tetragonal SrMg$_3$La$_2$ (P4/mmm) by r²SCAN → a 4.053 Å, c-axis length 12.16 Å, density 3.644 g/cm³, average nearest-neighbor distance ⟨d$_{NN}$⟩ 3.480 Å
tetragonal BSi$_2$P (I-42d), at 6 GPa by PET-MAD-S 1.6 (machine-learned potential) (remark: without LO-TO splitting) → highest Γ-point phonon frequency 790 cm-1
orthorhombic LaAgPdAu (Pmmm) by r²SCAN → average volume per atom 21 Å³ per atom
orthorhombic Ni$_3$RhAl$_6$ (Amm2) by MACE-MPA-0 (machine-learned potential) → G$_H$ 39.13 GPa, isotropic Young's modulus in the Voigt–Reuss–Hill (VRH) scheme 108.3 GPa, frequency of the highest optical mode at Γ in the computed cell 386.9 cm-1, energy of mixing ΔE$_{mix}$ (reference states: Ni$_2$Al$_3$ and Rh$_2$Al$_3$, both in space group I4/mmm) 11.22 meV per atom, Poisson's ratio (Voigt–Reuss–Hill average) 0.384, v$_L$ (polycrystal) 6.076 km/s
Cs3F2Br (P-3m1), -4.5% biaxial strain in the (10-10) plane by HSE06+BSE → E$_B$ of the lowest-lying direct exciton 0.792 eV, lowest bright exciton energy 4.780 eV, RI at 589 nm (incl. excitons) 1.720
CaHN (I4mm) by PBEsol+D3 → average volume per atom 11 Å³ per atom
In3AlP3Sb (R3m) by HISS → calculated electronic band gap 1.3 eV
tetragonal magnesium boron nitride (Mg$_3$BN$_3$) (P4/mmm) by PET-OMat-S (machine-learned potential) (remark: without LO-TO splitting) → highest Γ-point phonon frequency 1723 cm-1
monoclinic Cs$_3$RbPd$_2$Te$_4$ (C2), at 1 GPa by r²SCAN+D3(BJ)-ATM (remark: doubtful) → mean high-frequency relative permittivity 6.627, static refractive index n(0) averaged over directions 2.574
triclinic Ta$_4$HfNb$_3$C$_4$ (P1) by HSE → average volume per atom 14 Å³ per atom
trigonal Rh$_3$P$_3$I$_5$F (P31m) by HSE06+D3(BJ) → m$_e$* 0.42 m_0
LiAuO2 (Cmcm) by HSE06+BSE → E$_B$ of the lowest-lying direct exciton 1.189 eV
K4IBrCl2F4 (Amm2), -3% biaxial strain in the (001) plane by r²SCAN (remark: doubtful: two programs disagree under PBEsol) → first-shell Cl bond distance (max.) 2.739 Å
monoclinic CsRbO$_2$Cl (Cm) by GGA-PBEsol → minimum optical phonon frequency ω$_{min}$ at the Γ point (imaginary modes negative) 38.26 cm-1
rock-salt barium oxide by r²SCAN → isotropic average of the lattice thermal conductivity tensor at 300 K 3.658 W/mK, direction-averaged lattice contribution to the thermal conductivity at 300 K with every element isotopically pure 3.663 W/mK; vs experiment: thermal conductivity 3 W/(m K) (300 K, experimental value quoted from Landolt-Börnstein)
CsAg2RhF6 (R-3) by DFT-LDA → average volume per atom 16 Å³ per atom